Calculated properties

Q: What does PET-OMat-S+D3(BJ) (machine-learned potential) give for Al2InGaSe2S2 in P1 (remark: doubtful: it relaxed to a cell whose proportions differ from the given one's by over 8%)?
A: The formation energy is -0.65 eV per atom.

In the lab, unstrained MgF2 (P42/mnm) shows an optical gap of 11.8 eV (single crystal).
Q: What does HSE06 give for rutile MgF2 in P42/mnm (+3% biaxial strain in the (110) plane)?
A: The calculated smallest direct gap is 9.091 eV.

Q: What does r²SCAN give for Ta2WMoN4 in P3m1, No. 156 (at 2 GPa)?
A: The lattice constant a is 2.878 Å, the lattice constant c is 11.60 Å, the density is 13.92 g/cm³, the mean distance to the nearest neighbour is 2.175 Å, the shortest distance from Mo to its first shell of neighbours is 2.189 Å and the longest distance from Mo to its first shell of neighbours is 2.274 Å.

Task: estimate the Stillinger-Weber (force field) result for Cd4HgSe2Te3 in R3m (+2.4% uniaxial strain along [11-20]).
Answer: volume 31.7 Å³ per atom

Task: estimate the r²SCAN result for MgSn2Sb2 in R-3m, No. 166 (on the lattice of MgSn2As2).
Answer: bulk modulus 93 GPa

Task: estimate the BLYP result for CoPd2Zn in P4mm.
Answer: magnetic moment 0.44 μB per atom

Task: estimate the TPSS result for MgLaNi2Ga2 in P-3m1 (+2.4% biaxial strain in the (0001) plane, other dimensions held).
Answer: density of states within about 0.2 eV of the Fermi level 0.640 states/eV per atom

Task: estimate the HSE12 result for Ta3NbW2Ag2 in Pmm2, No. 25 (at 3 GPa).
Answer: volume 17.1 Å³ per atom

Task: estimate the PET-OMat-S (machine-learned potential) result for Mg2Zn3SSe4 in R3m, No. 160.
Answer: formation energy -0.93 eV per atom

Q: What does r²SCAN give for TaSn2S6 in C2/m, No. 12?
A: The density of states within about 0.2 eV of the Fermi level is 0.179 states/eV per atom.

Experimentally, unstrained CsScH2P2O8 (P21/c) has a volume of 12.88 Å³/atom (295 K, diffraction).
Q: What does r2SCAN+D3(BJ) give for CsScH2P2O8 in P21/c (+1.5% uniaxial strain along [100])?
A: The volume is 12.8 Å³ per atom.

Task: estimate the mBEEF result for C3H6N10O3 in P1, No. 1 (at 6 GPa).
Answer: hole mass (harmonic mean over directions) 1.909 m_e

Q: What does MACE-MPA-0 (machine-learned potential) give for Ba2TiO2S2 in P21/m, No. 11?
A: The formation energy is -2.52 eV per atom.

Task: estimate the LAK result for Mg4IrCu3 in P4/mmm, No. 123 (remark: doubtful: it includes the strain energy of another functional's geometry).
Answer: formation energy -0.18 eV per atom

Q: What does BEEF-vdW give for NbRu3O8 in C2/m, No. 12?
A: The density of states within about 0.4 eV of the Fermi level is 0.758 states/eV per atom.

Task: estimate the SevenNet-l3i5 (machine-learned potential) result for CrRuFe2 in P4/mmm, No. 123.
Answer: volume 11.8 Å³ per atom

Task: estimate the PBEsol result for BaSiO3 in R-3m, No. 166 (+1.5% biaxial strain in the (0001) plane, other dimensions held).
Answer: calculated smallest direct gap 3.468 eV

Task: estimate the HSE06 result for CrTiN2 in Cm, No. 8.
Answer: largest spin moment on one atom 2.630 μB

Q: What does optPBE-vdW give for CaZnSi in P63/mmc (-2.25% biaxial strain in the (0001) plane, other dimensions held)?
A: The density of states within about 0.2 eV of the Fermi level is 0.258 states/eV per atom, the energy relative to the unstrained cell is 13.21 meV/atom and the mean in-plane stress, positive in tension is -4.375 GPa.

Q: What does r²SCAN give for scheelite-type BaWO4 (started as C2/c) (remark: doubtful: a label or description may not fit the structure that was computed)?
A: The elastic constant C33 is 85.31 GPa, the elastic constant C44 is 28.39 GPa and the energy relative to the I41/a structure is 0.000 meV/atom.

Q: What does PBEsol give for LiPd2Sb in Fm-3m, No. 225?
A: The density of states within about 0.2 eV of the Fermi level is 0.403 states/eV per atom and the mean Fermi velocity is 8.064 10⁵ m/s.

When Nb3Sb (Pm-3n) is measured, the volume is 18.24 Å³/atom (diffraction).
Task: estimate the PBEsol result for Cr3Si-type Nb3Sb.
Answer: volume 17.9 Å³ per atom

Task: estimate the HSE06 result for BaCaCdSb2 in Cmc21, No. 36.
Answer: formation energy -1.01 eV per atom

Q: What does r²SCAN give for Y2HfO5 in Cmcm?
A: The lattice constant a is 4.085 Å, the lattice constant b is 11.18 Å, the lattice constant c is 10.81 Å, the density is 5.872 g/cm³, the mean distance to the nearest neighbour is 2.107 Å and the shortest distance from Hf to its first shell of neighbours is 2.010 Å.